Computed values

bare (0001)-oriented ruthenium surface, surface Ru atom (bonded to 9 Ru, and to Cl of the adsorbate; level with the adsorbate-free surface's top heavy atom; one of 3 alike) beside reacted SiHCl3 (split into Cl2Si (on Ru), H (on Ru) and Cl (on Ru)), coverage 0.99 per nm² by RPBE ΔSCF on r²SCAN+rVV10 geometries (remark: its lab check passed, but had no case like this; other products may be lower) -> Ru 3d5/2 XPS peak position on a Fermi-referenced binding-energy scale calibrated with one measured line 279.76 eV, Ru 3d5/2 BE shift from the substrate signal -0.24 eV
Mo [Im-3m], (110) surface by optB88-vdW//rev-vdW-DF2 (remark: not checked against measurements) -> electron work function 4.79 eV [experiment: work function = 4.95 eV ((110) face)]
polar o-phase (Pca21) HfO2 (001) film with 6 layers of metal ions and vacuum on both sides, polar axis c, 1×2 cell, with 2 × (OH⁻ added on the positive face and H⁺ added on the negative face), doped with 1 Si for Hf per 52 Å² cell, dopants in the outermost cation layer at the polarization's negative face by r²SCAN+rVV10 (remark: not checked against measurements; includes a lasting rearrangement of the host) -> site-averaged silicon effective coordination number 4.0, average Si–ligand distance in the first coordination shell 1.635 angstrom, average Bader charge of Si 3.22 e, average change in host bond vectors far from the dopant sites 0.01 angstrom
RuAl [Pm-3m], He trapped at a vacancy of Al by RPBE on rescaled r²SCAN geometries (remark: not checked against measurements; the lone vacancy reconstructs, with one Ru atom moved from its own site to a site of Al) -> log10 of the vacancy concentration per host atom required to trap 50% of the He at 100 °C -40.5, log10 of the vacancy concentration per host atom required to trap 50% of the He at 400 °C -22.4, log10 of the vacancy concentration per host atom required to trap 50% of the He at 800 °C -14.0
ferroelectric o-phase (Pca21) Hf0.5Zr0.5O2 (001) layer between two grounded Mo (110) contacts, 8 cation planes thick, ordered alloy, bcc Mo strained to fit the film, abrupt single-domain model, polarization counted from cubic fluorite, with 1 O added for each outermost cation at its top interface, polarized away from the top interface by PBEsol on r²SCAN+rVV10 geometries (remark: not checked against measurements; includes any change in the interface's reconstruction) -> uncorrected ΔE_ox (stoichiometric → oxidised interface, vs. O2 at 0 K) -3.76 eV per O added
alpha-quartz GeO2 [P3121], Li migration by the interstitial mechanism, path: the lowest for long-range travel along one line, charge +1 by PBEsol (remark: not checked against measurements) -> lowest eigenvalue of the saddle-point elastic dipole tensor relative to the orientation-averaged ground state (positive for lattice expansion) -1.2 eV, intermediate principal value of the saddle-point elastic dipole tensor relative to the orientation-averaged ground state (positive = expansive) -1.0 eV, largest principal value of the saddle-point elastic dipole tensor relative to the orientationally averaged ground-state dipole tensor (positive for lattice expansion) 2.3 eV
monoclinic hafnium(IV) oxide, defect pair of substitutional carbon on the oxygen site and substitutional silicon on the hafnium site (C_{O}–Si_{Hf}), charge +3, spin 1/2, on the O site with 3 Hf at a mean 2.08 Å, about C1 symmetry, nucleus: O with 1 Si at 1.75 Å and 3 Hf at 2.20 to 2.42 Å, 2.62 Å from the atom with the most spin by HSE06 -> l = 1 component of the spin population in the atom's PAW sphere 0.012 electrons
amorphous InGaZnO4, In atom (with a share of the trapped electrons; neighbours O at 2.08, 2.12 and 2.30 Å; nearest metal Zn at 2.50 Å; 2.98 Å from the defect) at an O vacancy holding one H (charge -1; as H on metal; the missing O was bonded to 1 In and 3 Zn; nearest metals Zn at 1.7 Å, Zn at 1.9 Å, Zn at 2.6 Å, In at 3.1 Å and Ga at 3.3 Å) by r2SCAN (remark: such values missed their lab check, which had only other elements; a learned potential made the glass; metals trap two of the electrons, and in HSE06 such forms are almost never as stable as charge +1) -> ¹¹⁵In NQCC (C_Q) 367 MHz, quadrupolar asymmetry 0.85